DFT results

1. KMgH$_{3}$ (space group Pm$\bar{3}$m): r2SCAN volume 12.7 Å^3/atom; vs experiment: volume = 13.04 Å³/atom (diffraction)
2. Pd$_{3}$Pb$_{2}$As (space group Cmc2$_{1}$): r2SCAN volume 20.1 Å^3/atom; vs experiment: volume = 19.69 Å³/atom (diffraction)